At the PBEsol level, Ca3BN3 [P4/mmm] (+0.75% uniaxial strain along [100]) shows an average volume per atom of 14.4 Å³/atom. Experiment gives unstrained Ca3BN3 (P4/mmm) a volume of 14.78 Å³/atom (diffraction).

At the PBEsol level, the scandium gallium aluminum selenide Sc2GaAlSe6 [#146] shows a me* of 0.53 m0.

At the revPBE level, the platinum palladium ruthenium silicide Pt2PdRuSi4 [#6] shows a density of electronic states g(E) within roughly 0.2 eV on either side of the Fermi level of 0.369 states/eV per atom.

At the PET-MAD-S 1.6 (machine-learned potential) level, Al7P2As5 [R3m] shows a stiffness matrix element C44 of 36.57 GPa, a Poisson's ratio (Hill) of 0.254, an empirically estimated Vickers hardness of 6.287 GPa, a longitudinal acoustic velocity (polycrystalline average) of 6.150 km/s, a polycrystalline transverse sound velocity of 3.531 km/s and an elastic Debye temperature θD of 415.4 K.

At the PBE level, Cr2TaCN2 [#38] shows a crystal density of 9.785 g/cm^3, an average nearest-neighbor distance ⟨dNN⟩ of 2.091 Å, a unit-cell parameter a of 2.708 Å, a length of lattice vector b of 8.405 Å, a c lattice constant of 4.847 Å and an avg. NN distance at the Cr site (6 neighbors) of 2.080 Å.

At the r2SCAN+D4 level, β-gallium(II) sulfide shows a lowest zone-center optical phonon frequency (negative if imaginary) of 22.05 1/cm.

At the PBE+D3(BJ) level, MoNbS3Se [#156] shows a unit-cell parameter a of 3.251 Å, a c lattice constant of 12.16 Å, a crystal density of 5.433 g/cm^3 and an average nearest-neighbor distance ⟨dNN⟩ of 2.454 Å.

According to HSE06, the lead calcium titanium oxide PbCaTi2O6 [#123] has a computed smallest direct gap of 3.451 eV.

According to CHGNet 0.3.0 (machine-learned potential), the Sc-Ta-Pd compound ScTaPd6 [#123] ([001] axis strained uniaxially by +3%) has an average volume per atom of 15.9 Å³/atom.

According to PET-OMat-S (machine-learned potential), the calcium thallium indium nitride CaTlInN2 [#8] has a formation energy per atom of -0.15 eV/atom.

At the PBE level, CuScOTe [#25] (remark: doubtful: it includes the strain energy of another functional's geometry) shows a formation energy per atom of -1.37 eV/atom.

According to LAK, the lead hafnium niobium oxide Pb3HfNb2O9 [#65] has a density of electronic states g(E) within roughly 0.4 eV on either side of the Fermi level of 0.307 states/eV per atom.

According to PET-OMat-S (machine-learned potential), the calcium nickel molybdenum oxide Ca2NiMoO6 [#225] has an average volume per atom of 12.0 Å³/atom.

At the r2SCAN level, the mercury aluminum sulfide HgAl2S4 [#82] (lattice fixed to that of HgGa2S4) shows an average nearest-neighbor distance ⟨dNN⟩ of 2.304 Å and an avg. NN distance at the Al site (4 neighbors) of 2.260 Å.

According to PBEsol, the titanium osmium arsenide TiOsAs [#157] has an average volume per atom of 14.9 Å³/atom.

At the AM05 level, ScTaB2 [Pmn21] (+0.75% uniaxial strain along [010]) shows a density of electronic states g(E) within roughly 0.2 eV on either side of the Fermi level of 0.508 states/eV per atom.